Computed values

InGa3Sb4 in P-4m2 by PBEsol (remark: without LO-TO splitting) → highest optical phonon frequency at Γ 215 cm⁻¹
ordered Cd$_{0.25}$Zn$_{0.75}$O in No. 215, on the lattice of MgZn3O4 by HSE06@PBE → calculated E$_g$ 2.08 eV; vs expt.: Cd0.25Zn0.75O (alloy, P63mc): band gap 2.46 eV (film, near-band-edge luminescence)
TiTaVC3 in I4mm by PET-OMat-S (machine-learned potential) → V/N 10.2 Å3/atom
cubic magnesium stannide, at 1 GPa by revPBE → V/N 26.5 Å3/atom; vs expt.: Mg2Sn (Fm-3m) at ambient pressure: volume 25.73 Å³/atom (diffraction)